Calculated properties

Task: estimate the N12-SX result for MgO₄Zn₃ (R-3m) (at p = 4 GPa).
Answer: calculated min. direct gap 3.557 eV
Measurements on MgO4Zn3 (alloy, P63mc) find a band gap of 3.83 eV (film, optical absorption).